DFT results

Ta$_{3}$Li$_{4}$Na$_{5}$S$_{12}$ in I$\bar{4}$2m, #121, start: r²SCAN / GW (G0W0 from r2SCAN) / calculated bandgap energy 4.51 eV
eringaite (Sc$_{2}$Ca$_{3}$Si$_{3}$O$_{12}$) / DFT-HSE06 / calculated bandgap energy 6.04 eV
PdK$_{2}$P$_{2}$ in Cmcm, #63 / DFT-r2SCAN / calculated bandgap energy 1.18 eV
PtRb$_{2}$Se$_{2}$ in Immm, #71 / r2SCAN+rVV10 / calculated bandgap energy 1.04 eV
Re$_{2}$MgSr$_{4}$O$_{12}$ in R$\bar{3}$m, #166 / DFT-HSE06 / calculated bandgap energy 3.20 eV
ordered Ge$_{0.5}$Si$_{2.5}$P$_{2}$ in C2/m, #12 / DFT-r2SCAN / calculated bandgap energy 1.06 eV
Al$_{4}$Y$_{3}$SbSe$_{12}$ in Pm, #6 / DD-r2SCANH with spin-orbit coupling / calculated bandgap energy 2.05 eV
alpha-GaAsO$_{4}$ / DFT-HSE06 / calculated bandgap energy 5.42 eV
Hg2SnCl6 in C2/m / DFT-r2SCAN / calculated bandgap energy 2.08 eV
Tl$_{2}$TeO$_{3}$ in Cm, #8 / DFT-HSE06 / calculated bandgap energy 2.68 eV
Ga$_{8}$CoNb$_{2}$ in P4/mmm, #123 / DFT (LDA) / calculated bandgap energy 0.00 eV
ThGeTe4 in P4mm / r2SCAN+D4 / calculated bandgap energy 0.00 eV
Li2PbSnS4 in I-42m / an optimally tuned hybrid with spin-orbit coupling / calculated bandgap energy 2.32 eV
NbOI$_{2}$ in P$\bar{1}$, #2 / DFT-HSE06 / calculated bandgap energy 1.68 eV; vs experiment: NbOI2 (C2): optical gap = 1.74 eV (nanostructure, 100 nm, optical absorption)
Ca5N in P-3m1 / DFT-r2SCAN / calculated bandgap energy 0.00 eV
GaCuTi in P6$_{3}$/mmc, #194 / DFT-r2SCAN / calculated bandgap energy 0.00 eV
NaRbSeO$_{3}$ in P$\bar{3}$m1, #164 / DFT-HSE06 / calculated bandgap energy 5.58 eV
CsHg2ScCl6 in #12 / DFT-HSE06 / calculated bandgap energy 3.38 eV
CuYH$_{2}$ in P$\bar{6}$m2, #187 / DFT-r2SCAN / calculated bandgap energy 0.00 eV
W$_{2}$Te$_{3}$O$_{15}$ in P2/c, #13 / DFT-r2SCAN / calculated bandgap energy 1.82 eV
Hg$_{2}$LiS$_{2}$I in Cmc2$_{1}$, #36 / DFT-HSE06 / calculated bandgap energy 1.95 eV
ilmenite-type LiAsO$_{3}$ in R$\bar{3}$, #148 / DFT-HSE06 / calculated bandgap energy 6.01 eV
BiAcOS$_{2}$ in C2/m, #12 / DFT-HSE06 / calculated bandgap energy 1.47 eV
LuLi$_{3}$As$_{2}$ in P$\bar{3}$m1, #164 / DFT-HSE06 / calculated bandgap energy 0.66 eV
NaMgCoH6 in F-43m / DFT-HSE06 / calculated bandgap energy 3.73 eV
BaAgSF in P4/nmm / DFT-HSE06 / calculated bandgap energy 2.59 eV
PaLiP$_{2}$ in I4$_{1}$/amd, #141 / r2SCAN+rVV10 / calculated bandgap energy 0.68 eV
PtBa$_{4}$P$_{2}$ in P4/mmm, #123 / DFT-PBEsol / calculated bandgap energy 0.00 eV
PbC$_{4}$O$_{4}$ in C2/m, #12 / DFT-HSE06 / calculated bandgap energy 2.39 eV
ScHI$_{2}$ in R3m, #160 / DD-r2SCANH with spin-orbit coupling / calculated bandgap energy 3.05 eV
TiZn$_{2}$ON$_{2}$ in Cmc2$_{1}$, #36 / DFT-HSE06 / calculated bandgap energy 3.37 eV
In$_{2}$BaO$_{4}$ in Fd$\bar{3}$m, #227 / DFT-HSE06 / calculated bandgap energy 3.12 eV; vs experiment: In2BaO4 (monoclinic, P21/c): band gap = 2.8 eV (powder, diffuse reflectance)